Compound; Symmetry; System; observed; Method; Remark; Result
monoclinic SrVP₂O₈; No. 12; substitutional nitrogen on the oxygen site (N_O) (site 2 of 3), 1 in 24; -; DFT-PBEsol; -; "unit-cell edge length a 7.989 Å; cell parameter along the b axis 5.168 Å; c-axis length 7.379 Å; average distance from the impurity site to its closest neighbour 1.541 Å; relative variation of the volume per atom 0.499 %"
orthorhombic barium cadmium antimonide (Ba₂CdSb₂); No. 36; neutral barium vacancy defect (Vac_Ba) (7-fold site), 30-atom cell, from the pure elements; -; SCAN+rVV10; doubtful: it includes the strain energy of another functional's geometry; E_f 4.44 eV
orthorhombic Mg₅MnPt₆ intermetallic; No. 71; neutral platinum vacancy defect (Vac_Pt) (next to 7 Mg, 1 Mn and 4 Pt), 24-atom cell; -; DFT (r2SCAN); -; "DOS near EF (about ±0.4 eV) 0.260 states/eV per atom; spin polarisation in the vicinity of the Fermi level -8.40 %; net spin magnetisation per cell 9.038 Bohr magnetons; maximum spin magnetic moment on a single atom 4.226 Bohr magnetons"
Ge3BiGaTe6; Cm; neutral Cu interstitial, 33-atom cell; -; DFT (LDA); -; DOS near EF (about ±0.4 eV) 0.337 states/eV per atom
tetragonal titanium manganese antimonide (TiMnSb); No. 129; (100) slab, 4.1 Å film; -; BLYP; -; DOS near EF (about ±0.2 eV) 1.099 states/eV per atom
PdV2Te6; C2/m; -; -; r2SCAN+D3(BJ); -; average volume per atom 25.7 A^3/atom
tetragonal strontium copper oxide (SrCu₂O₄); No. 88; substitutional platinum on the copper site (Pt_Cu), 1 in 8; -; r2SCAN+rVV10; -; "net spin magnetisation per cell 1 Bohr magnetons; maximum spin magnetic moment on a single atom 0.417 Bohr magnetons"
4H-NbSe₂; No. 187; substitutional aluminum on the niobium site (Al_Nb) (site 3 of 3), 1 in 12; -; optPBE-vdW; -; DOS near EF (about ±0.4 eV) 0.723 states/eV per atom
Mg3Cd3S2Se4; Cm; neutral Mg vacancy (site 2 of 3), 36-atom cell; -; hybrid DFT (HSE06); -; "theoretical widest band gap in the vicinity of the Fermi level 1.993 eV; theoretical gap between the highest occupied and lowest unoccupied levels 0.085 eV; net spin magnetisation per cell 2 Bohr magnetons; maximum spin magnetic moment on a single atom 0.430 Bohr magnetons"
tetragonal SrPd₄In₆ intermetallic; No. 121; -; -; DFT-PBEsol; -; ΔEf -0.52 eV atom⁻¹
cubic gold silver antimonide (AuAgSb); No. 216; -; -; r2SCAN+SOC; -; DOS near EF (about ±0.4 eV) 0.330 states/eV per atom
orthorhombic CaPd₂Sn intermetallic; No. 59; neutral palladium vacancy defect (Vac_Pd), 32-atom cell; -; DFT-PBEsol; -; DOS near EF (about ±0.4 eV) 0.436 states/eV per atom
HZn2BO4; P21; -; -; SOGGA; -; "one-third of the trace of the high-frequency dielectric tensor 2.756; mean long-wavelength refractive index 1.660"
tetragonal tungsten silicide (WSi); No. 129; -; -; HISS; -; "DOS near EF (about ±0.2 eV) 0.183 states/eV per atom; mean magnitude of the group velocity on the Fermi surface 5.880 10⁵ m/s"
Sc2CuAl; P4/mmm; -; -; HSE12s; -; DOS near EF (about ±0.4 eV) 0.498 states/eV per atom
hexagonal indium antimonide (InSb₂); No. 191; -; -; r2SCAN+rVV10; -; DOS near EF (about ±0.4 eV) 0.497 states/eV per atom
hexagonal BaGa intermetallic; No. 194; neutral antisite gallium on the barium sublattice (Ga_Ba), 24-atom cell, Ba-rich; -; DFT (r2SCAN); doubtful; E_f 0.69 eV
GaAl2N3; P31m; (10-10) surface, 4.7 Å film; GaAl2N3 (alloy, P63mc): band gap = 4.87 eV (film, optical transmittance and reflectance); sX-LDA; -; theoretical energy band gap 2.41 eV
monoclinic Ge₁₀Si₅C; No. 6; neutral antisite silicon on the carbon sublattice (Si_C), 64-atom cell; -; DFT-PBEsol; -; DOS near EF (about ±0.4 eV) 0.096 states/eV per atom
trigonal Si₃GeSn₂; No. 156; -; -; DFT (LDA); -; DOS near EF (about ±0.4 eV) 0.180 states/eV per atom
rhombohedral hafnium niobium tungsten carbide (Hf₂Nb₂WC₅); No. 160; substitutional germanium on the carbon site (Ge_C) (next to 6 Hf), 1 in 20; -; DFT (r2SCAN); -; "unit-cell edge length a 3.224 Å; c-axis length 39.48 Å; ⟨dNN⟩ (dopant site, 6-fold coordination) 2.465 Å; relative variation of the volume per atom 2.996 %"
(001) monoclinic SbP₅ surface; No. 11; 16.3 Å film; -; PBEsol+D3(BJ); doubtful: it includes the strain energy of another functional's geometry; surface energy σ 0.83 J m⁻²
tetragonal YTiNbIr₂ intermetallic; No. 119; (100) slab, 6.5 Å film; -; DFT (LDA); doubtful: it includes the strain energy of another functional's geometry; surface energy σ 2.17 J m⁻²
tetragonal PtCu₆ intermetallic; No. 139; (001) slab, 11.4 Å film; -; MEAM (force field); -; surface energy σ 1.33 J m⁻²
orthorhombic calcium magnesium germanide (CaMgGe); No. 62; (001) slab, 12.4 Å film; -; DFT-PBEsol; doubtful: the gap is so narrow that the bands may be crossed or inverted; theoretical energy band gap 0.03 eV
orthorhombic indium aluminum oxide (InAlO₃); No. 62; (100) slab, 7.9 Å film; -; hybrid DFT (HSE06); -; theoretical direct gap Eg,dir 3.248 eV
orthorhombic rhodium silicide (Rh₂Si); No. 62; (010) slab, 7.8 Å film; -; DFT (r2SCAN); -; DOS near EF (about ±0.2 eV) 0.798 states/eV per atom
Zr2TaSi2; P4/mbm; (100) surface, 17.1 Å film; -; DFT-PBEsol; -; theoretical energy band gap 0.00 eV
monoclinic strontium carbide (SrC₂); No. 12; -; -; DFT-PBEsol; -; CBM effective mass 0.53 m_e
MgZn2N2; P-3m1; -; -; HISS; -; theoretical energy band gap 2.23 eV
(100) tetragonal In₂GaAs₂Sb surface; No. 119; 8.6 Å film; -; vdW-DF2; doubtful: it includes the strain energy of another functional's geometry; surface energy σ 0.38 J m⁻²
ScTi2Ga4; I4/mmm; -; -; hybrid DFT (HSE06); -; DOS near EF (about ±0.4 eV) 0.537 states/eV per atom